DFT results

crystal	space group	expt.	theory	volume [Å³ per atom]
BaAg	Cmcm	BaAg (Pnma): volume = 35.86 Å³/atom (diffraction)	r2SCAN+rVV10	35
Cd14GeSe16	Cm	-	r2SCAN+rVV10	28